HSE06 run on TlBCl4 (P-42_1c) finished: calculated least direct gap = 5.80 eV
a Pourbaix diagram (r2SCAN+U, with tabulated energies of ions and oxides) run on Na2NiFeO4 (Pc), pH: 14 finished: driving force to decompose in water at pH 14 and 1.23 V = 0.19 eV per atom, share of its atoms other than O and H that dissolve or leave as gas at pH 14 and 1.23 V = 62 %, volume of the solids with oxygen that it turns into at pH 14 and 1.23 V, over its own = 0.4
r²SCAN run on Rb2AgO2 (Immm) finished: energy of formation = -0.88 eV per atom
PBE run on caesium hexachloroniobate(V) (CsNbCl6) (Fm-3m) finished: density = 1.76 g/cm³, energy above competing phases = 37 meV/atom, cohesive energy = 3.57 eV/atom